DFT results

LAK gives Al2GaN3 (space group P3m1) (+2% (11-20) biaxial strain, out-of-plane dimension fixed) a computed electronic band gap of 3.5 eV. As measured, Al2GaN3 (alloy, P63mc) has a band gap of 4.87 eV (film, optical transmittance and reflectance).
LDA (VWN) predicts that Bi2Ru (space group Pnnm) has an electronic density of states near the Fermi level (within about 0.2 eV) of 0.289 states/eV per atom.
DFT-PBEsol predicts that Al2YLaO6 (space group I-42m) (+1.6% equibiaxial strain in (001)) has an εzz (z normal to the (001) plane) of -1.100 %.
DFT (LDA) predicts that ReSnSe4 (space group P2/m) (remark: doubtful) has an average volume per atom of 22 Å3/atom.
PET-OMAD-S (machine-learned potential) gives SnGeSi (space group P-3m1) (-2.25% uniaxial strain along [11-20], other dimensions held) an E(ε) − E(0) of 4.216 meV/atom and an applied uniaxial stress (σ > 0 for tension) of -2.410 GPa.
DFT-PBEsol predicts that GeSi9 (space group I-4m2) ([100] axis strained uniaxially by -1.6%) has an average volume per atom of 20 Å3/atom.
DFT-PBE gives Sn2Cu3Ni3 (space group R-3m) (under an applied pressure of 2.5 GPa) a ΔV/V of -1.738 %.
MACE-MPA-0 (machine-learned potential) predicts that TiMoN2 (space group P-3m1) has an average volume per atom of 10 Å3/atom.
DFT-PBE gives NbV2TiO8 (space group C2/m) (+2.4% equibiaxial strain in (010)) a magnetic moment of 0.2 μ_B/atom.
DFT-PBE gives Cd5Se4Te (space group I-4m2) an electron band mass of 0.05 mₑ.
DFT-PBEsol predicts that Ni3Co4Mn (space group P-4m2) ([001] axis strained uniaxially by -1%) has a mean strain normal to the load axis of 0.374 %.
DFT (r2SCAN) gives Ti2HfSiO8 (space group Pm) a harmonic mean of the directional hole effective masses of 1.834 mₑ.
DFT-PBEsol predicts that PbSi7C8 (space group R3m) (-0.5% equibiaxial strain in (0001)) has an E(ε) − E(0) of 0.973 meV/atom and a ⟨σ∥⟩ (tension positive) of -2.570 GPa.
MACE-MPA-0 (machine-learned potential) gives beta-SiC (remark: without LO-TO splitting) a highest-frequency Γ mode without LO–TO splitting of 745 1/cm. Measurements on SiC (F-43m) find a highest zone-centre phonon of 797.5 cm⁻¹ (3C (zinc blende), 292 K, FTIR reflectance).
DFT (r2SCAN) predicts that C15 Bi2K (+1.2% equibiaxial strain in (001)) (remark: doubtful) has an electronic density of states near the Fermi level (within about 0.2 eV) of 0.597 states/eV per atom.
DFT (LDA) gives Mo4CrTaN6 (space group P3m1) a magnetic moment of 0.0 μ_B/atom.
BLYP predicts that CoFeMn (space group I4mm) ([110] axis strained uniaxially by -1%) (remark: doubtful) has an electronic density of states near the Fermi level (within about 0.2 eV) of 1.611 states/eV per atom, a mean Fermi velocity ⟨vF⟩ of 2.394 10⁵ m/s, a spin polarization near the Fermi level of -30.12 %, a maximum spin magnetic moment on a single atom of 1.994 μ_B, an E(ε) − E(0) of 0.411 meV/atom and an applied uniaxial stress (σ > 0 for tension) of -1.170 GPa.
DFT-PBEsol predicts that TaNbC2 (space group R-3m) has a crystallographic density Dx of 11.25 g/cm^3, an average nearest-neighbour interatomic distance of 2.219 angstrom, a length of lattice vector a of 3.143 angstrom, a lattice constant c of 15.41 angstrom and a closest interatomic contact involving niobium of 2.232 angstrom.
DFT-PBE gives Co2Hf3Si3 (space group Cmcm) (+1% equibiaxial strain in (001)) a length of lattice vector a of 3.871 angstrom, a b-axis lattice constant of 10.07 angstrom, a lattice constant c of 12.73 angstrom, a crystallographic density Dx of 9.878 g/cm^3, an average nearest-neighbour interatomic distance of 2.464 angstrom and a smallest first-neighbour distance of silicon of 2.285 angstrom.
DFT-PBE gives FeB-type TiSi (under an applied pressure of 5 GPa) a length of lattice vector a of 6.450 angstrom, a b-axis lattice constant of 3.612 angstrom, a lattice constant c of 4.958 angstrom, a crystallographic density Dx of 4.367 g/cm^3, an average nearest-neighbour interatomic distance of 2.462 angstrom and a smallest first-neighbour distance of silicon of 2.383 angstrom. In the lab, TiSi (Pnma) shows a = 6.55, b = 3.64, c = 4.99 Å (published cell of synthetic TiSi, on the paper's own axes). In the lab, TiSi (orthorhombic, Pnma) at ambient pressure shows a density of 4.34 g/cm³ (printed as specific gravity).
DFT-PBEsol predicts that TaWCN (space group Pm) (+3% equibiaxial strain in (001)) has an electronic density of states near the Fermi level (within about 0.4 eV) of 0.332 states/eV per atom, an E(ε) − E(0) of 42.75 meV/atom and a ⟨σ∥⟩ (tension positive) of 20.31 GPa.
DFT-PBE gives WVN2 (space group P63/mmc) a length of lattice vector a of 2.799 angstrom, a lattice constant c of 11.14 angstrom, a crystallographic density Dx of 11.55 g/cm^3, an average nearest-neighbour interatomic distance of 2.105 angstrom, a smallest first-neighbour distance of nitrogen of 2.076 angstrom and a longest center-to-vertex distance in the N coordination polyhedron of 2.193 angstrom.
revPBE gives PtFeB2 (space group I-4m2) a computed electronic band gap of 0.0 eV.
DFT-PBEsol predicts that Zr2SnSrO6 (space group P4/mmm) (under an applied pressure of 4 GPa) has an average volume per atom of 14 Å3/atom.
DFT (r2SCAN) predicts that YHF (space group F-43m) (at 12 GPa) (remark: without LO-TO splitting) has a highest-frequency Γ mode without LO–TO splitting of 1089 1/cm.
DFT-PBE gives Li2TaVO6 (space group R-3) (on the lattice of Li2TaPO6) a harmonic mean of the directional hole effective masses of 0.650 mₑ.
PBE+SOC predicts that MoW6Ta (space group P2/m) has an electronic density of states near the Fermi level (within about 0.2 eV) of 0.433 states/eV per atom.
DFT-PBEsol gives CrCd2O4 (space group I4/mmm) a magnetic moment of 0.3 μ_B/atom.
DFT-PBEsol gives Co8Nb3Ta (space group R3m) an electronic density of states near the Fermi level (within about 0.4 eV) of 1.482 states/eV per atom.
PBE+D3(BJ) predicts that Sb (space group R-3m) has an average volume per atom of 29 Å3/atom. In the lab, Sb (Pm-3m) shows a volume of 31.55 Å³/atom (diffraction).
DFT-PBE gives CuNiCo3 (space group R3m) ([0001] axis strained uniaxially by -0.8%) an electronic density of states near the Fermi level (within about 0.2 eV) of 0.898 states/eV per atom, a spin polarization near the Fermi level of -64.97 % and a maximum spin magnetic moment on a single atom of 1.615 μ_B.
DFT-PBEsol gives TiPb2SiO6 (space group Fm-3m) a lowest ω_opt(Γ) (< 0 if imaginary) of 83.95 1/cm, an average high-frequency dielectric constant of 7.371, a n∞ (orientational average) of 2.715 and a birefringence (ne − no) of 0.000.